DFT results

HSE06 run on orthorhombic BaZn₂(BO₃)₂ (space group P2₁2₁2₁) finished: formation energy = -2.34 eV atom⁻¹
r2SCAN run on orthorhombic BaCaSn (space group Pnma) finished: V/N = 38.1 Å^3/atom
rev-vdW-DF2 run on BiSb7(PO4)8 (space group Cm) finished: calculated E_gap = 3.87 eV
r2SCAN+rVV10 run on Na3Mg2F7 (space group I4/mmm) finished: V/N = 12.0 Å^3/atom
HSE06 run on monoclinic AgBiW₂O₈ (space group C2/m) finished: calculated E_gap = 3.86 eV
r2SCAN run on rhombohedral Sr₃Ga₂O₆ (space group R3) finished: formation energy = -2.63 eV atom⁻¹
HSE06 run on K5CuSb2 (space group R-3m) finished: calculated Eg^dir = 1.56 eV, calculated band gap including spin-orbit coupling = 1.25 eV
r2SCAN run on tetragonal MgZr₂Ag (space group P4mm) finished: V/N = 21.2 Å^3/atom
r2SCAN+rVV10 run on rhombohedral Sb₂AsTe(101̄1) (space group R3̄m) (remark: perhaps lowered by a distortion) finished: surface energy γ = 0.27 J m-2
HISS run on cadmium thiogallate (CdGa₂S₄) finished: calculated HISS band gap = 3.82 eV, calculated HISS minimum direct gap minus fundamental gap = 0.00 eV [lab value: band gap = 3.44 eV]
HSE06 run on monoclinic Y₃BiS₆ (space group P2₁/m) finished: calculated E_gap = 2.00 eV
r2SCAN+rVV10, without spin-orbit coupling, averaged at 300 K, over all directions run on perovskite PrCrO₃ finished: direction-averaged hole mass = 4.64 m_0